Calculated properties

According to HSEsol, Be2PdS3 (beryllium palladium sulfide) (space group P42/mmc) has a theoretical band gap of 2.5 eV.
According to r2SCANh, As1 O2 (space group C2/c) has a theoretical band gap of 3.5 eV.
At the HSE06 level, YAgSn2Se4 (yttrium silver tin selenide) (space group Cmmm) shows a theoretical band gap of 0.0 eV.
According to HSE06, SrSnN2 (strontium tin nitride) (space group Pna21) has a theoretical band gap of 2.4 eV.
According to HSE06, Cu2PtCl6 (copper platinum chloride) (space group C2/m) has a theoretical band gap of 2.2 eV.
At the HSE06 level, AuThN (space group I41/amd) shows a theoretical band gap of 0.1 eV.
According to PBEsol, V5C4 (space group I4/m) has a theoretical band gap of 0.0 eV.
At the HSE06 level, LiInO2 (lithium indium oxide) (space group I41/amd) shows a theoretical band gap of 3.5 eV. Measurements on it find an optical gap of 4.0 eV (from a Tauc plot, at an unstated temperature, by diffuse reflectance, on a powder).
According to HSE06, CaWO4 (calcium tungsten oxide) (space group P2/c) has a theoretical band gap of 5.0 eV.
According to r2SCAN, Ta2WC2 (tantalum tungsten carbide) (space group I4/mmm) has a theoretical band gap of 0.0 eV.
At the r2SCAN+U level, Na2LiMoF6 (space group P21/c) shows a theoretical band gap of 4.8 eV.
According to HSE06, CdC6I2 (space group R-3m) has a theoretical band gap of 0.0 eV.
According to PBE, HfCo4Ge2 (hafnium cobalt germanide) (space group P42/mnm) (spin-unpolarized) has a theoretical band gap of 0.0 eV.
At the HSE06 level, LiReO4 (lithium rhenium oxide) (space group P3121) shows a theoretical band gap of 6.0 eV.
According to HSE06, Ca5Lu4O11 (calcium lutetium oxide) (space group C2/m) has a theoretical band gap of 5.1 eV.
At the PBE level, Sr2MgBi2 intermetallic (space group Cmc21) shows a theoretical band gap of 0.5 eV.